First-principles data

| formula | space group | method | result | measured |
|---|---|---|---|---|
| Bi1 F6 K1 Mg1 | No. 163 | HSE | calculated minimum vertical gap between the valence and conduction bands 6.22 eV; calculated band-gap energy (incl. SOC) 5.35 eV; calculated smallest same-k valence-to-conduction gap with SOC 5.52 eV | - |
| Cl2 Mg1 Ni2 O6 Se2 | No. 12 | HSE | calculated minimum vertical gap between the valence and conduction bands 4.69 eV | - |
| Mn3 O10 Sr4 | No. 64 | HSE | calculated minimum vertical gap between the valence and conduction bands 3.79 eV | - |
| LaOI | P4/nmm | HSE | calculated minimum vertical gap between the valence and conduction bands 4.59 eV; calculated band-gap energy (incl. SOC) 4.24 eV; calculated smallest same-k valence-to-conduction gap with SOC 4.24 eV | optical gap 4.82 eV (powder, diffuse reflectance edge) |